- NbPtS3Se [P3m1]: rVV10 formation energy -0.71 eV per atom
- CaSr2O3 [P-3m1, No. 164], -1% biaxial strain parallel to (0001): PET-OMat-S (machine-learned potential) energy relative to the unstrained cell 1.935 meV/atom, mean in-plane stress, positive in tension -1.913 GPa
- ZnCa3N2O [P4/mmm, No. 123]: LAK calculated band gap 0.98 eV
- In2Pd3 [I4/mmm, No. 139]: optB88-vdW (remark: doubtful: it includes the strain energy of another functional's geometry) formation energy -0.44 eV per atom
- HfSeTe [P3m1, No. 156], 3 GPa: rVV10 volume 26.4 Å³ per atom
- ordered LiTlS0.5Te1.5 [C2, No. 5]: DFT-HSE06 mean electron effective mass 0.20 electron masses
- TaHf3O [Pm-3m, No. 221], uniaxially strained by +4.5% along [110], zero transverse strain: OFR2 density of states within about 0.2 eV of the Fermi level 0.509 states/eV per atom, energy relative to the unstrained cell 29.00 meV/atom, uniaxial stress, positive in tension 11.90 GPa
- Nb2LuYO8 [I-4, No. 82]: DFT-r2SCAN formation energy -3.50 eV per atom
- chalcopyrite AlCuTe2, -1.5% biaxial strain parallel to (100): DFT-PBEsol volume 26.5 Å³ per atom
- Al2TlMn [I4/mmm, No. 139]: LDA+SOC (remark: not the ground state) net magnetic moment 0.64 μB per atom
- Cu2CdGeTeSSe2 [Cm]: SG4 volume 22.9 Å³ per atom
- Na2TaNb5O16 [P1]: DFT-PBEsol (remark: doubtful: the cell isn't fully relaxed) mean electron effective mass 1.41 electron masses
- ordered Ga0.5Al0.5P [P-4m2, No. 115], uniaxially strained by +3% along [100], zero transverse strain: DFT-PBEsol mean distance to the nearest neighbour 2.375 Å, shortest distance from Al to its first shell of neighbours 2.375 Å, longest distance from Al to its first shell of neighbours 2.397 Å
- YMg2SbO6 [R-3, No. 148]: DFT-r2SCAN hole mass (harmonic mean over directions) 2.022 m_e
- AlScSi2O7 [C2, No. 5], in the unit cell of LuAlSi2O7: PBE0 calculated band gap 6.99 eV
- Hf2ZrTe3H6 [Cm]: DFT-PBEsol (remark: doubtful: the gap is so narrow that the bands may be crossed or inverted) calculated smallest direct gap 0.656 eV
- Ga2SbBi [P-4m2, No. 115]: PET-OMAD-S (machine-learned potential) (remark: without LO-TO splitting) highest zone-center phonon frequency 200 cm⁻¹
- trigonal BaSi2 [P-3m1], at 6 GPa: DFT-HSE06 volume 23.2 Å³ per atom [observed: BaSi2 (P-3m1) at ambient pressure: volume = 25.20 Å³/atom (diffraction)]
- Zn3Cd3S2Te4 [P3m1, No. 156], applied [1-100]–[0001] shear of +1.12%: PET-OMAD-S (machine-learned potential) (remark: without LO-TO splitting) highest zone-center phonon frequency 301 cm⁻¹
- ordered Ba0.5Ca0.5N2 [C2, No. 5]: DFT-PBEsol density of states within about 0.4 eV of the Fermi level 0.458 states/eV per atom, highest zone-centre vibration of the computed cell 1599 cm⁻¹
- CaH2 [P42/mnm]: DFT-PBEsol formation energy -0.47 eV per atom [observed: CaH2 (Pnma): formation enthalpy = -186 kJ/mol (298 K, standard heat of formation)]
- ordered Cd0.25Zn0.75S0.75Se0.25 [R3m, No. 160]: DFT (LDA) calculated smallest direct gap 1.118 eV
- ordered AgCd0.5Zn1.5Al0.5Ga0.5S4 [P1, No. 1]: DFT-PBEsol volume 20.7 Å³ per atom
- AlAg2Pd2 [Fmmm, No. 69]: DFT-PBEsol lattice constant a 4.073 Å, lattice constant b 4.082 Å, lattice constant c 18.20 Å, density 10.00 g/cm³, mean distance to the nearest neighbour 2.677 Å, mean distance from Al to its 12 nearest neighbours 2.669 Å
- PdSc [Pm-3m, No. 221]: DFT-PBEsol lattice constant a 3.267 Å, density 7.209 g/cm³, mean distance to the nearest neighbour 2.829 Å, mean distance from Sc to its 8 nearest neighbours 2.829 Å [observed: a = 3.283 Å (CsCl type)]
- AlHfC2 [P4/mmm, No. 123], uniaxially strained by +2.4% along [001]: MS0 volume 11.5 Å³ per atom
- TaLaCa2O6 [R-3, No. 148]: DD-RSH-CAM+SOC calculated smallest direct gap 6.886 eV
- VTiAs [P4/nmm, No. 129]: DFT-r2SCAN resistivity at 300 K 39.7 μΩ cm
- MgCu2GeSSe3 [Cm, No. 8], 2 GPa: DFT (LDA) volume 20.4 Å³ per atom
- IrSi2 [Pnnm]: r2SCAN+rVV10 formation energy -0.40 eV per atom
- HfZnO3 [R-3, No. 148]: HSE06+BSE refractive index at 589 nm with excitons 2.163
- ZnCo2Zr [Fm-3m, No. 225]: PBEsol+DMFT largest lasting moment of a d shell in the paramagnet 0.108 μB, largest instantaneous moment of a d shell 1.396 μB, mass enhancement of the quasiparticles 1.333